Calculations on monoclinic LuY₅N₆ (space group C2/m) with DFT (PBEsol) yield an E_f of -1.86 eV per atom.

Calculations on Ti2SiGe3 (space group Cm) with DFT-LDA (remark: doubtful: it includes the strain energy of another functional's geometry) yield an E_f of -0.37 eV per atom.

With WC, we obtain for rhombohedral Hg₃CdS₃Se (space group R3m) (remark: doubtful: it includes the strain energy of another functional's geometry) an E_f of -0.27 eV per atom.

With r2SCAN meta-GGA, we obtain for chalcopyrite BeSiN2 (space group I-42d) an E_f of -1.40 eV per atom.

With PET-OMat-S+D3(BJ) (machine-learned potential), we obtain for trigonal Te₄AsP₃I₄ (space group P3m1) an E_f of -0.15 eV per atom.

Calculations on hexagonal Ta₂ZrC (space group P6₃/mmc) with optB88-vdW (remark: doubtful: it includes the strain energy of another functional's geometry) yield an E_f of -0.40 eV per atom.

Calculations on trigonal PbLaKF₆ (space group P3) with r2SCAN+rVV10 (remark: doubtful) yield an E_f of -3.58 eV per atom.

With HSE06 hybrid DFT, we obtain for hexagonal Pt₂Y₂Te (space group P6̄m2) an E_f of -1.29 eV per atom.

Calculations on monoclinic La₃Sr₃P₃TeSe₂ (space group Cm) with DFT (PBEsol) yield an E_f of -1.69 eV per atom.

With DFT-LDA, we obtain for rhombohedral Au₃Sr₂Si (space group R3̄m) (remark: doubtful: it includes the strain energy of another functional's geometry) an E_f of -0.57 eV per atom.

With r2SCAN meta-GGA, we obtain for Hf3TiIr4 (space group Imm2) an E_f of -0.96 eV per atom.

With PET-OMat-S (machine-learned potential), we obtain for rhombohedral Ga₂Zn₂Mg₂Sr (space group R3̄m) an E_f of -0.27 eV per atom.

With HSE06 hybrid DFT, we obtain for Ag3AsS4 (space group Pmn21) an E_f of -0.18 eV per atom.

Calculations on monoclinic VTa₃C₂ (space group Pm) with SCAN (remark: doubtful: it includes the strain energy of another functional's geometry) yield an E_f of -0.58 eV per atom.

Calculations on cubic Al₂La₆NO (space group Fm3̄m) with r2SCAN meta-GGA yield an E_f of -1.22 eV per atom.

Calculations on orthorhombic ordered Hf₀.₅Zr₀.₅N (space group Pmma) with DFT (PBEsol) yield an E_f of -1.87 eV per atom.

Calculations on AlBN2 (space group P-4m2) with PET-OMat-S (machine-learned potential) yield an E_f of -1.02 eV per atom.

With PET-OMat-S (machine-learned potential), we obtain for tetragonal PbTlI₃ (space group I4/mcm) an E_f of -0.73 eV per atom.

With MACE-MPA-0 (machine-learned potential), we obtain for cubic Co₃MnSe₄ (space group P4̄3m) an E_f of -0.28 eV per atom.

With MACE-MPA-0 (machine-learned potential), we obtain for tetragonal AlPt₂Mo (space group P4/mmm) an E_f of -0.60 eV per atom.

With r2SCAN+D4, we obtain for tetragonal AuSO₄ (space group I4̄) an E_f of -0.84 eV per atom.

Calculations on orthorhombic NiSe₂ with PET-OMat-S (machine-learned potential) yield an E_f of -0.25 eV per atom. Measurements on NiSe2 (Pa-3) find a formation enthalpy of -108.9 kJ/mol (298 K, quoted from Gmelin's Handbook of Inorganic Chemistry).

Calculations on trigonal IrAgK₂H₆ (space group P3̄m1) with r2SCAN-L yield an E_f of -0.34 eV per atom.

Calculations on monoclinic ThK₂Cl₄IBr (space group Cm) with r2SCAN+rVV10+SOC yield an E_f of -2.29 eV per atom.